We ran r2SCAN on Sr$_{2}$Pb$_{2}$GdCu$_{3}$O$_{8}$ in P4/mmm and found that its E$_{form}$ is -1.90 eV atom⁻¹.
We ran r2SCAN on KBPO$_{4}$F in Cc and found that its calculated E$_{gap}$ is 6.99 eV.
We ran r2SCAN+rVV10 on Ca$_{2}$CuO$_{2}$Cl$_{2}$ in I4/mmm and found that its V/N is 15.7 Å3/atom. Experimentally, it has a volume of 15.99 Å³/atom (diffraction).
We ran r2SCAN on YNiIn$_{2}$ in Cmcm and found that its ρ is 7.61 g/cc, its E$_{hull}$ (compound itself excluded from the hull) is -38 meV/atom, its E$_{coh}$ per atom is 3.93 eV atom⁻¹ and its total density of states (TDOS) at E$_{F}$ is 0.41 per eV per atom.